| Crystal | Symmetry | Functional | Remark | Result | experimental value |
|---|---|---|---|---|---|
| Na3ZnF6 | P21/c | r2SCAN+rVV10 | the magnetic order is undecided | maximum local magnetic moment 0.31 Bohr magnetons; volume magnetization μ_0M 0.10 T; energy by which FM order is favored over the best competing order 2 meV per magnetic atom | - |
| ZnFeSi2O6 | C2/c | r2SCAN+U+rVV10 | - | maximum local magnetic moment 3.43 Bohr magnetons; volume magnetization μ_0M 0.00 T; energy by which FM order is favored over the best competing order -1 meV per magnetic atom | - |
| NbFeBe | Imma, orthorhombic | DFT (r2SCAN) | - | maximum local magnetic moment 2.15 Bohr magnetons; volume magnetization μ_0M 0.00 T; modulus of the electron spin polarization P(E_F) 0.00 %; energy by which FM order is favored over the best competing order -38 meV per magnetic atom | - |
| V5S8 | C2/m | r2SCAN+rVV10 | - | maximum local magnetic moment 1.74 Bohr magnetons; volume magnetization μ_0M 0.00 T; energy by which FM order is favored over the best competing order -6 meV per magnetic atom | ordered moment 1.5 μB (for V, neutron diffraction) |
| Sr7CoRh8Te8O48 | P1, triclinic | hybrid DFT (HSE06) | the magnetic order is undecided | maximum local magnetic moment 2.57 Bohr magnetons; volume magnetization μ_0M 0.13 T; energy by which FM order is favored over the best competing order -1 meV per magnetic atom | - |
| Cu8CrSn3Se4S8 | Cm | DFT (r2SCAN) | - | maximum local magnetic moment 2.73 Bohr magnetons; volume magnetization μ_0M 0.00 T; modulus of the electron spin polarization P(E_F) 0.00 %; energy by which FM order is favored over the best competing order -17 meV per magnetic atom | - |
| IrCu | R-3m, rhombohedral | DFT (r2SCAN) | the magnetic order is undecided | maximum local magnetic moment 0.31 Bohr magnetons; volume magnetization μ_0M 0.17 T; modulus of the electron spin polarization P(E_F) 9 %; energy by which FM order is favored over the best competing order 4 meV per magnetic atom | - |
| Ca8Mn3N8 | C2/m, monoclinic | DFT (r2SCAN) | - | maximum local magnetic moment 3.20 Bohr magnetons; volume magnetization μ_0M 0.04 T; modulus of the electron spin polarization P(E_F) 99 %; energy by which FM order is favored over the best competing order -18 meV per magnetic atom | - |